Simulation summary

| Crystal | Symmetry | System | Method | Result | measured |
|---|---|---|---|---|---|
| orthorhombic Al₄CuRh₃ | Pmmm | - | MS2 | density of electronic states g(E) within roughly 0.2 eV on either side of the Fermi level 0.401 states/eV per atom | - |
| tetragonal zirconium silicon selenide | P4/nmm | - | DFT (r2SCAN) | atomic volume 18.6 Å3/atom | volume = 18.30 Å³/atom (diffraction) |
| Ni3S4 | Fd-3m | at 8 GPa | DFT (PBEsol) | atomic volume 13.7 Å3/atom | Ni3S4 (Fd-3m) at ambient pressure: volume = 15.10 Å³/atom (diffraction) |
| orthorhombic AlGa₆PSb₆ | Imm2 | - | DFT (PBEsol) | ΔHf -0.15 eV per atom | - |